Within r²SCAN, the (310) perovskite-type LuRh$_{3}$B surface is found to have a work function φ of 4.3 eV.

Experimentally, SrSn (Cmcm) has a density of 5.02 g/cm³ (CrB type, X-ray diffraction). SrSn [Cmcm] was studied in r²SCAN+rVV10, where its theoretical density equals 4.99 g/cm3, its E$_{compound}$ − E$_{competing}$ phases equals -76 meV atom⁻¹, its energy of cohesion equals 3.52 eV atom⁻¹ and its density of states at the Fermi energy equals 0.38 per eV per atom.

Measurements on Mo3Sb7 (Im-3m) find a bulk modulus of 112 GPa (cubic, single crystal, 300 K, inelastic x-ray scattering group velocities). molybdenum antimonide [Im$\bar{3}$m] was studied in r²SCAN, where its incompressibility equals 116 GPa.

Within r²SCAN+rVV10, the (110) Y$_{3}$InS$_{6}$ surface [Cmc2$_{1}$] is found to have an ionisation energy of 6.0 eV.

Within r²SCAN+U, scaled to measurement, MgAl$_{2}$SiN$_{4}$ [Pmn2$_{1}$] is found to have a photoluminescence (PL) emission energy of divalent manganese from r2SCAN with a Hubbard U correction of 2.08 eV.

Cs$_{2}$Zn$_{3}$S$_{4}$ [Ibam] was studied in r²SCAN+rVV10, where its shear modulus equals 21 GPa and its Young's modulus equals 52 GPa.

Within r²SCANh, Mg$_{8}$Hg$_{8}$Zn$_{16}$SeS$_{31}$ [Cm] is found to have a net spin moment of 0.0 μB per atom.

Within r²SCAN+rVV10, WMoO$_{4}$ [P$\bar{1}$] is found to have a computed bandgap energy of 0.0 eV.

Within r²SCAN, Ta3Te2 [I4/mmm] is found to have a net spin moment of 0.0 μB per atom.

Within r²SCAN+U, Na32Mn7GaO32 [P1] is found to have an incompressibility of 57 GPa.

As$_{\mathrm{i}}$ in Y$_{2}$MoO$_{6}$ [C2/c] was studied in r²SCAN, against HSE06's band edges, where its donor level below the CBM equals 0.93 eV and its deepest defect level measured from the nearest band edge equals 1.48 eV.

Ti$_{6}$SnBi [Pm$\bar{3}$] was studied in r²SCAN, where its mean atomic volume equals 19 Å³/atom.

Within r²SCAN+rVV10, SrBiVO$_{5}$ [P$\bar{1}$] is found to have a surface energy of the most stable facet and termination of 0.62 J/m^2.

Within r²SCAN, Ga2SbP [P-4m2] is found to have a formation energy of -0.3 eV atom⁻¹.

Within HSE, spinel MgGa2O4 [Fd-3m] is found to have a mean atomic volume of 10 Å³/atom.

Within r²SCAN+D4, the (10$\bar{1}$7) Sb$_{4}$SeS$_{2}$ surface [R$\bar{3}$m] is found to have a work function φ of 4.4 eV.